Calculated properties

## hexagonal LaCl₃, (0001) biaxial strain, ε = -1.6%
HSE06 results
calculated smallest direct gap: 5.811 eV
measured: unstrained LaCl3 (P63/m): band gap 7.0 eV

## MnSe (P63/mmc)
PBE results
remark: not the ground state
density of states N(E) averaged over approximately EF ± 0.2 eV: 0.761 states/eV per atom
average vF: 3.898 10⁵ m/s
spin polarisation near the Fermi level: -6.19 %
largest atomic spin magnetic moment: 3.641 μ_B

## ZrNbO4 (P21)
PW91 results
remark: doubtful
density of states N(E) averaged over approximately EF ± 0.4 eV: 0.407 states/eV per atom

## MnRuO₃ (R3c), (0001) biaxial strain, ε = +1%
PBE results
calculated bandgap: 0.00 eV

## TaNbO₄ (Cmmm), P = 5 GPa
PBEsol results
longest Nb bond length in the first coordination shell: 2.061 Å
relative volume change: -1.823 %

## Sc3AlN4 (P4/mmm)
PBE results
remark: doubtful: the gap is so narrow that the bands may be crossed or inverted
calculated bandgap: 0.10 eV

## Er4Zr5Co2As4 (P4/mbm)
PBE results
volume: 20.3 A^3/atom

## PbTi₂HfO₆ (P4/mmm)
PBE results
remark: without LO-TO splitting
highest-frequency Γ mode without LO–TO splitting: 673 cm^-1

## Cd₃HgTe₄ (Pm), under uniaxial strain of -3% in the [010] direction
PBE results
unit-cell edge length a: 7.700 Å
lattice constant b: 4.534 Å
c: 8.180 Å
ρ_calc: 6.096 g cm⁻³
average nearest-neighbor distance: 2.845 Å
minimum first-shell distance around Cd: 2.840 Å

## cubic PbTiO₃
LDA results
remark: doubtful: it includes the strain energy of another functional's geometry
E_form: -2.61 eV/atom
measured: PbTiO3 (macedonite, P4mm): formation enthalpy -1198.7 kJ/mol (298.15 K)

## A-Gd₂O₃, (0001) biaxial strain, ε = -0.5%
LDA (VWN) results
remark: doubtful: it includes the strain energy of another functional's geometry
E(ε) − E(0): -1.742 meV per atom

## MgGeO2 (Amm2), on the lattice of MgSnO2
vdW-DF-C09 results
calculated bandgap: 0.82 eV